Calculated properties

formula & symmetry & case & theory & remark & result & expt. \\
\hline
rock-salt tantalum monocarbide & - & uniaxial ε_[111] = +3%, ε⊥ = 0 & HSE & - & density of states within about 0.2 eV of the Fermi level 0.266 states/eV per atom; mean Fermi velocity 11.31 10⁵ m/s; energy relative to the unstrained cell 18.47 meV/atom; uniaxial stress, positive in tension 17.70 GPa & - \\
AuInSb & P3m1 & - & HSEsol+SOC & - & theoretical band gap 0.00 eV & - \\
monoclinic Nb3TaB2C2 & Cm, no. 8 & - & r²SCAN & - & density of states within about 0.4 eV of the Fermi level 0.351 states/eV per atom; highest zone-centre vibration of the computed cell 645.5 cm⁻¹ & - \\
1T-titanium(IV) sulfide & P-3m1, no. 164 & - & GFN1-xTB (tight binding) & doubtful: it relaxed to a cell whose proportions differ from the given one's by over 8% & volume 17.3 Å³/atom & volume = 19.14 Å³/atom (diffraction) \\
rhombohedral MgBaS2O8 & R-3, no. 148 & biaxially strained by -1.2% in the (10-10) plane & GGA-PBEsol & without LO-TO splitting & highest zone-center phonon 1148 cm-1 & - \\
M-type lutetium orthotantalate & C2/c, no. 15 & - & GGA-PBEsol & without LO-TO splitting & highest zone-center phonon 808 cm-1 & - \\
Pt & Fm-3m & - & GGA-PBEsol & - & bulk modulus 290 GPa & bulk modulus = 276 GPa (fcc) \\
hexagonal BiTiSe2 & P-6m2, no. 187 & - & DFT-LDA & - & formation energy -0.83 eV/atom & - \\